Calculated properties

With GGA-PBEsol, we obtain for Mg2GeO2Se2 (space group Cm) (-4.5% [010] uniaxial strain, lateral dimensions fixed) a mean distance to the nearest neighbour of 1.994 Å, a shortest distance from Mg to its first shell of neighbours of 1.883 Å and a longest distance from Mg to its first shell of neighbours of 2.106 Å.
Calculations on La2RuAlO6 (space group P4/mmm) with GGA-PBE yield a density of states within about 0.2 eV of the Fermi level of 0.283 states/eV per atom and a spin polarisation near the Fermi level of -26.35 %.
With r²SCAN, we obtain for Lu2CH2 (space group I-4m2) an electron effective mass of 1.49 electron masses.
Calculations on TiPtNi2Si8 (space group Cmmm) with LDA (VWN) yield a density of states within about 0.4 eV of the Fermi level of 0.419 states/eV per atom.
Calculations on ordered Mg0.5Cd0.5S0.5Se0.5 (space group R3m) with PET-OMAD-S (machine-learned potential) yield a bulk modulus of 71 GPa.
With GGA-PBE, we obtain for ordered Ga1.5Al0.5O3 (space group Cm) (biaxially strained by -0.5% in the (100) plane) an electron effective mass of 0.27 electron masses.
When NbNi3 (Pmmn) at ambient pressure is measured, the volume is 12.44 Å³/atom (diffraction). Calculations on NbNi3 (space group Pm-3m) (pressure: 7.5 GPa) with PET-OMat-S (machine-learned potential) yield a volume of 12.1 Å³ per atom.
With HSE, we obtain for B12PbSn (space group P4/mmm) a calculated smallest direct gap of 1.327 eV.